DFT results

crystal, space group, system, functional, result, expt.
CdTb₄O₄Cl₆, #164, temperature: 300, Boltzmann equation in r²SCAN+rVV10, BTE-calculated mean phonon thermal conductivity κ_ph at 300 K using the r²SCAN functional 8.54 W/(m·K); minimum principal component of κ_ph(300 K) from the BTE at the r²SCAN level 0.62 W/(m·K); anisotropy factor κ_lat(max)/κ_lat(min) at T = 300 K from the BTE with the r2SCAN meta-GGA 20.20; average relative linewidth ⟨Γ/ω⟩ at 300 K from the r2SCAN phonon Boltzmann equation 1.7 %; wave-like tunneling fraction of the lattice thermal conductivity at 300 K from the Boltzmann transport equation with r2SCAN 1 %, -
Al₂Si₂O₇, #162, -, HSE06, magnetization M 0.00 μB/atom, -
Cu₂SrP₂, #139, -, r2SCAN, "maximum phonon frequency ω_max at the Gamma point (no NAC) 301 cm-1; lowest optic-mode frequency ω_opt,min -41 cm-1", -
PtI₂, #12, "temperature: 300, carriers: electrons, doping: 19", r2SCAN, calculated fundamental gap including spin–orbit effects 0.60 eV, -
GaAgCs₂F₆, #166, -, r²SCAN+rVV10, calculated E_gap 3.47 eV, -
ScAcSe₂S, #63, -, r2SCAN, mean atomic volume 25.6 Å³/atom, -
Na2NiRhGe2, P-4m2, -, r2SCAN, E_form -0.35 eV atom⁻¹, -
RbAc2CuSeS3, Cmcm, element: Cu, "PBEsol, harmonic", "lowest Γ-point optical phonon frequency (PBEsol, negative if imaginary) 29 cm-1; PBEsol maximum zone-center phonon frequency without the nonanalytic term 324 cm-1; PBEsol frequency of the softest cell-doubling mode (negative values denote imaginary modes) 19 cm-1; largest imaginary phonon frequency from PBEsol (shown as negative, 0 if none) 0 cm-1; highest phonon frequency calculated with PBEsol 330 cm-1; average phonon frequency (PBEsol) 135 cm-1", -
TlHo, #221, -, "PBEsol, quasi-harmonic to first order", "mean linear CTE (300–1000 K, PBEsol) 17.0 10⁻⁶/K; α_L (directional mean, 300 K, PBEsol) 16.6 10⁻⁶/K; GGA-PBEsol mean Grüneisen coefficient at 300 K 1.93", -
TiNa₂O₃, #14, "gap: G0W0, wavelength: 278, thickness: 500", "r²SCAN+rVV10 with independent particles and G0W0's gap, at long wavelengths", zero-frequency IPA refractive index n(0) 1.72; zero-frequency birefringence at the independent-particle level 0.095, -
Dy₂Ge₂O₇, #14, -, r2SCAN, mean atomic volume 12.2 Å³/atom, -
Co₂LaH₆, #191, NM calculation, r2SCAN, calculated density 5.84 g/cm3; cohesion energy 3.34 eV atom⁻¹; Fermi-level density of states 1.258 per eV per atom, -
AlYSiTe, #156, -, r2SCAN, mean atomic volume 26.1 Å³/atom, -
Ag₅RbSe₃, #125, -, r²SCAN+rVV10, calculated density 7.15 g/cm3; formation energy ΔE_cp relative to the most competing phases 0 meV/atom; cohesion energy 3.14 eV atom⁻¹; Fermi-level density of states 0.06 per eV per atom, -
Cu₂LaGe₂, #139, -, r2SCAN, magnetization M 0.00 μB/atom, -
Ni₃LiN, #221, -, r2SCAN, mean atomic volume 10.2 Å³/atom, -
Rb₃BP₂, #71, -, r²SCAN+rVV10, magnetization M 0.00 μB/atom, -
MgAl2Ge2O8, Cmce, -, r2SCAN, electron effective mass m* 0.38 m_e, -
CuPt, #187, -, PBEsol, electron-phonon resistivity at 300 K 4.3 μΩ-cm, -
Li3BiTe3, R3c, -, r2SCAN, ε_elec from r2SCAN 7.28, -
Ho₄Ba₃O₉, #167, -, r2SCAN, mean atomic volume 16.7 Å³/atom, Ho4Ba3O9 (R3): volume 16.86 Å³/atom (diffraction)
ULi₂O₄, #12, temperature: 300, r2SCAN, "r2SCAN-BTE phonon thermal conductivity at 300 K, maximised over all directions 24.52 W/(m·K); lowest directional κ_L at 300 K (r2SCAN) 6.04 W/(m·K); κ_L,max/κ_L,min (r2SCAN, 300 K) 4.1; direction-averaged phonon thermal conductivity of the isotopically pure crystal at 300 K from the Boltzmann transport equation with r2SCAN 13.11 W/(m·K); mean phonon Γ/ω (r2SCAN, 300 K) 2.3 %; 4ph scattering rate Γ_4ph normalised by the total rate for heat-carrying modes at 300 K (BTE with r2SCAN force constants) 8 %", -
Co₂SmN₂, #139, -, r2SCAN, E_form -0.30 eV atom⁻¹, -
Zn₄TeS₃, #121, -, r2SCAN, magnetization M 0.00 μB/atom, -
ZnSiO₃ ilmenite, -, -, r²SCAN+rVV10, E_form -2.44 eV atom⁻¹, ZnSiO3 (phase not stated): formation enthalpy -1260 kJ/mol (298 K)
AgSbS₂, #5, -, rev-vdW-DF2, mean atomic volume 21.7 Å³/atom, volume 23.04 Å³/atom (diffraction)
PtRhRe, #62, -, "a learned potential, quasi-harmonic to first order, on a structure that the potential relaxed and DFT didn't", "α_L (directional avg., 300 K, ML potential) 6.8 10⁻⁶/K; average coefficient of linear thermal expansion between 300 and 1000 K from a machine-learned interatomic potential 7.0 10⁻⁶/K; average Grüneisen parameter at 300 K from a machine-learning potential 2.41; MLIP-predicted isochoric thermal pressure coefficient at 300 K 6.66 MPa/K; linear thermal expansion coefficient along the a axis at 300 K from a machine-learning potential 8.6 10⁻⁶/K; linear thermal expansion coefficient along the b axis at 300 K from a machine-learned potential 5.9 10⁻⁶/K", -
In₂MgSe₄, #2, "gap: HSE06, wavelength: 1550, thickness: 500", "an independent-particle absorption spectrum (r²SCAN, shifted to HSE06's gap)", calculated absorption onset offset E_onset − E_g 0.22 eV; RI at 1550 nm 2.51; optical anisotropy Δn (1550 nm) 0.069, -
double perovskite BiKCs₂Cl₆, -, -, "r²SCAN, of the electrons alone", linear birefringence 0.000; index of refraction 1.662, -
L12 Al₃Ti, #221, -, r2SCAN, mean atomic volume 15.5 Å³/atom, -
InBaLiAs₂, #156, -, HSE06, calculated E_g^dir 0.17 eV; calculated density 5.06 g/cm3; formation energy ΔE_cp relative to the most competing phases 27 meV/atom, -
RbNa2Ag3Sb2, R-3m, -, r²SCAN+rVV10, E_form -0.36 eV atom⁻¹, -